HSE run on AuGaI4 in P2/c finished: calculated energy band gap = 2.59 eV
r²SCAN run on AuCu3-type YTl3 finished: calculated energy band gap = 0.00 eV; vs measured: band gap = 0 eV (L1_2, a metal, no gap)
HSE run on ZnBe3Te4 in P-43m finished: calculated energy band gap = 2.70 eV
GW (G₀W₀@r²SCAN) run on YAG (yttrium aluminum garnet) finished: calculated energy band gap = 7.42 eV; vs measured: band gap = 6.6 eV (garnet)
HSE run on silicon monophosphide (SiP) in C2/m finished: calculated energy band gap = 1.62 eV; vs measured: SiP (Cmc21): band gap = 1.71 eV
HSE run on strontium yttrium niobate (Sr2YNbO6) in P21/c finished: calculated energy band gap = 4.89 eV; vs measured: band gap = 3.9 eV (powder, diffuse reflectance)
HSEsol run on Sr2CuCrO3S in P4/nmm finished: calculated energy band gap = 2.96 eV
HSE run on Sr5P2O2 in P4/mmm finished: calculated energy band gap = 1.79 eV
HSE run on CuCdGaS3 in I-42d finished: calculated energy band gap = 1.90 eV
HSE run on Ba2OTe in P4/nmm finished: calculated energy band gap = 2.65 eV; vs measured: band gap = 2.93 eV (single crystal, optical absorption edge)
HSE run on ZrTeSe in P3m1 finished: calculated energy band gap = 0.17 eV
HSE run on RaBrCl in Pnma finished: calculated energy band gap = 5.70 eV
r²SCAN0 run on tetragonal TmAgTe2 (remark: 4f levels left out) finished: calculated energy band gap = 2.26 eV
HSE run on magnesium zirconium trioxide (MgZrO3) in R3c finished: calculated energy band gap = 6.46 eV
HSE run on NaAcS2 in I41/amd finished: calculated energy band gap = 3.52 eV
HSE run on Ba2AgAu2 in C2/m finished: calculated energy band gap = 0.00 eV
GW (G₀W₀@HSE06) run on Ba2Ta2O7 in Cmcm finished: calculated energy band gap = 5.30 eV
r²SCAN run on K2CaBr4 in Pbam finished: calculated energy band gap = 5.03 eV
HSE run on RbCu2VS4 in Ama2 finished: calculated energy band gap = 2.15 eV; vs measured: band gap = 1.45 eV (optical measurement)
HSE run on Ti2Ni2In in P42/mnm finished: calculated energy band gap = 0.00 eV
HSE run on CsBa2Al2F11 in I4/mmm finished: calculated energy band gap = 9.48 eV
r²SCANh run on ZnAsP in I212121 finished: calculated energy band gap = 1.40 eV
HSE run on KBa4B3N6 in Im-3m finished: calculated energy band gap = 3.08 eV
HSE run on Ni5O6 in C2/m finished: calculated energy band gap = 1.91 eV